Q: What does DFT-PBEsol give for a (10$\bar{1}$0)-oriented Zr$_2$NbN$_3$ surface in P$\bar{3}$m1 (film thickness 11.0 Å)?
A: The surface formation energy is 2.7 J/m².

Experimentally, PtS2 (P-3m1) has a volume of 18.26 Å³/atom (diffraction).
Task: estimate the SevenNet-0+D3(BJ) (machine-learned potential) result for PtS$_2$ in P$\bar{3}$m1.
Answer: volume per atom 17 Å3/atom

Task: estimate the SCAN result for SrCu$_2$B$_2$O$_6$ in I4/mcm (remark: not the ground state).
Answer: max. atomic spin moment m$_s$ 0.663 μB

Q: What does PW91 give for a (11$\bar{2}$0)-oriented NiCo$_2$Ge$_2$ surface in P3m1 (film thickness 7.7 Å)?
A: The WF is 4.6 eV.

Task: estimate the MACE-MPA-0 (machine-learned potential) result for V$_{\mathrm{Ga}}^{0}$ in GaAl$_2$BAs$_4$ in Pm (32-site supercell, all Δμ = 0 relative to the elemental phases).
Answer: formation enthalpy 2.0 eV

Task: estimate the DFT-PBEsol result for Nb$_2$Si$_3$C$_5$ in R3m.
Answer: formation energy from the elements 0.1 eV atom⁻¹

Task: estimate the DFT (LDA) result for a (10$\bar{1}$0)-oriented CoPd surface in P$\bar{3}$m1 (film thickness 9.1 Å).
Answer: WF 5.4 eV

Task: estimate the DFT-PBE result for a (001)-oriented PdP$_2$ surface in C2/c (film thickness 7.5 Å) (remark: doubtful: it includes the strain energy of another functional's geometry).
Answer: surface formation energy 1.4 J/m²